DFT results

We ran Boltzmann equation in the hybrid HSE06 on alumotantite (aluminum orthotantalate) and found that its wave-like tunneling fraction of κL at 300 K from the Boltzmann transport equation with HSE06 is 5.73 %, its ratio of largest to smallest principal lattice thermal conductivity at 300 K from the phonon Boltzmann equation at the HSE06 level is 1.99, its HSE06 Boltzmann-transport lattice thermal conductivity κl along the poorest-conducting direction at 300 K is 6.97 W m-1 K-1, its average fractional linewidth Γ/ω at T = 300 K from the HSE06 phonon BTE is 1.26 % and its orientation-averaged phonon thermal conductivity at 300 K calculated with the HSE06 hybrid functional is 11.1 W m-1 K-1. In experiments on AlTaO4 (C2/m), the thermal conductivity is 3.9 W/(m K) (polycrystal, 94.5% dense, 298 K, laser flash with DSC heat capacity).

We ran Boltzmann equation in the hybrid HSE06 on CuZn2GaTe4 in I-42m, tetragonal and found that its wave-like tunneling fraction of κL at 300 K from the Boltzmann transport equation with HSE06 is 1.27 %, its ratio of largest to smallest principal lattice thermal conductivity at 300 K from the phonon Boltzmann equation at the HSE06 level is 1.04, its HSE06 Boltzmann-transport lattice thermal conductivity κl along the poorest-conducting direction at 300 K is 10.51 W m-1 K-1, its average fractional linewidth Γ/ω at T = 300 K from the HSE06 phonon BTE is 1.07 %, its orientationally averaged κph at T = 300 K from the BTE with HSE06 force constants is 10.67 W m-1 K-1 and its κl,avg (HSE06, T = 300 K, grain size 20 nm) is 2.2 W m-1 K-1.

We ran Boltzmann equation in the hybrid HSE06 on chalcopyrite cadmium silicon diarsenide in I-42d, tetragonal and found that its wave-like tunneling fraction of κL at 300 K from the Boltzmann transport equation with HSE06 is 1.35 %, its ratio of largest to smallest principal lattice thermal conductivity at 300 K from the phonon Boltzmann equation at the HSE06 level is 1.10, its HSE06 Boltzmann-transport lattice thermal conductivity κl along the poorest-conducting direction at 300 K is 7.93 W m-1 K-1, its average fractional linewidth Γ/ω at T = 300 K from the HSE06 phonon BTE is 0.93 % and its orientation-averaged phonon thermal conductivity at 300 K calculated with the HSE06 hybrid functional is 8.45 W m-1 K-1.

When orthorhombic calcium titanium trioxide is calculated with Boltzmann equation in the hybrid HSE06, the wave-like tunneling fraction of κL at 300 K from the Boltzmann transport equation with HSE06 is 47.00 %, the ratio of largest to smallest principal lattice thermal conductivity at 300 K from the phonon Boltzmann equation at the HSE06 level is 1.11, the HSE06 Boltzmann-transport lattice thermal conductivity κl along the poorest-conducting direction at 300 K is 2.89 W m-1 K-1, the average fractional linewidth Γ/ω at T = 300 K from the HSE06 phonon BTE is 7.40 % and the orientation-averaged phonon thermal conductivity at 300 K calculated with the HSE06 hybrid functional is 3.01 W m-1 K-1. As measured, it has a thermal conductivity of 0.0439 W/(cm K) (335.2 K).

When antiperovskite Ca3BiN is calculated with Boltzmann equation in the hybrid HSE06, the wave-like tunneling fraction of κL at 300 K from the Boltzmann transport equation with HSE06 is 5.35 %, the ratio of largest to smallest principal lattice thermal conductivity at 300 K from the phonon Boltzmann equation at the HSE06 level is 1.00, the HSE06 Boltzmann-transport lattice thermal conductivity κl along the poorest-conducting direction at 300 K is 5.24 W m-1 K-1, the average fractional linewidth Γ/ω at T = 300 K from the HSE06 phonon BTE is 2.05 %, the orientationally averaged κph at T = 300 K from the BTE with HSE06 force constants is 5.24 W m-1 K-1 and the κl,avg (HSE06, T = 300 K, grain size 50 nm) is 3.4 W m-1 K-1.

We ran Boltzmann equation in the hybrid HSE06+D3 on BiTeSe in C2/m, monoclinic (remark: relaxed again to an a axis 10% shorter than its try's) and found that its wave-like tunneling fraction of κL at 300 K from the Boltzmann transport equation with HSE06 is 6.86 % and its average fractional linewidth Γ/ω at T = 300 K from the HSE06 phonon BTE is 4.09 %.

When chalcopyrite magnesium silicon arsenide is calculated with Boltzmann equation in the hybrid HSE06, the wave-like tunneling fraction of κL at 300 K from the Boltzmann transport equation with HSE06 is 0.63 %, the ratio of largest to smallest principal lattice thermal conductivity at 300 K from the phonon Boltzmann equation at the HSE06 level is 1.00, the HSE06 Boltzmann-transport lattice thermal conductivity κl along the poorest-conducting direction at 300 K is 19.94 W m-1 K-1, the average fractional linewidth Γ/ω at T = 300 K from the HSE06 phonon BTE is 0.53 % and the orientation-averaged phonon thermal conductivity at 300 K calculated with the HSE06 hybrid functional is 20.0 W m-1 K-1.

We ran Boltzmann equation in the hybrid HSE06 on Cu2InGaTe4 in I-4, tetragonal and found that its wave-like tunneling fraction of κL at 300 K from the Boltzmann transport equation with HSE06 is 1.25 %, its ratio of largest to smallest principal lattice thermal conductivity at 300 K from the phonon Boltzmann equation at the HSE06 level is 1.00, its HSE06 Boltzmann-transport lattice thermal conductivity κl along the poorest-conducting direction at 300 K is 7.07 W m-1 K-1, its average fractional linewidth Γ/ω at T = 300 K from the HSE06 phonon BTE is 1.28 % and its orientation-averaged phonon thermal conductivity at 300 K calculated with the HSE06 hybrid functional is 7.07 W m-1 K-1.

When BaLuCuS3 in Cmcm, orthorhombic is calculated with Boltzmann equation in the hybrid HSE06, the wave-like tunneling fraction of κL at 300 K from the Boltzmann transport equation with HSE06 is 5.06 %, the ratio of largest to smallest principal lattice thermal conductivity at 300 K from the phonon Boltzmann equation at the HSE06 level is 2.22, the HSE06 Boltzmann-transport lattice thermal conductivity κl along the poorest-conducting direction at 300 K is 1.75 W m-1 K-1, the average fractional linewidth Γ/ω at T = 300 K from the HSE06 phonon BTE is 1.93 % and the orientation-averaged phonon thermal conductivity at 300 K calculated with the HSE06 hybrid functional is 2.58 W m-1 K-1.

We ran Boltzmann equation in the hybrid HSE06 on CuGa2AsSe2 in I-4m2, tetragonal and found that its wave-like tunneling fraction of κL at 300 K from the Boltzmann transport equation with HSE06 is 1.00 %, its ratio of largest to smallest principal lattice thermal conductivity at 300 K from the phonon Boltzmann equation at the HSE06 level is 1.57, its HSE06 Boltzmann-transport lattice thermal conductivity κl along the poorest-conducting direction at 300 K is 6.22 W m-1 K-1, its average fractional linewidth Γ/ω at T = 300 K from the HSE06 phonon BTE is 1.50 %, its orientationally averaged κph at T = 300 K from the BTE with HSE06 force constants is 8.57 W m-1 K-1 and its κl,avg (HSE06, T = 300 K, grain size 20 nm) is 2.27 W m-1 K-1.

When Mg3(BO3)F3 in P63/m is calculated with Boltzmann equation in the hybrid HSE06, the wave-like tunneling fraction of κL at 300 K from the Boltzmann transport equation with HSE06 is 5.38 %, the ratio of largest to smallest principal lattice thermal conductivity at 300 K from the phonon Boltzmann equation at the HSE06 level is 2.50, the HSE06 Boltzmann-transport lattice thermal conductivity κl along the poorest-conducting direction at 300 K is 7.47 W m-1 K-1, the average fractional linewidth Γ/ω at T = 300 K from the HSE06 phonon BTE is 1.10 % and the orientation-averaged phonon thermal conductivity at 300 K calculated with the HSE06 hybrid functional is 11.2 W m-1 K-1.

We ran Boltzmann equation in the hybrid HSE06 on NiMnIn2O6 in P21/c and found that its wave-like tunneling fraction of κL at 300 K from the Boltzmann transport equation with HSE06 is 19.00 % and its average frequency-normalised phonon broadening at 300 K at the HSE06 level is 4.0 %.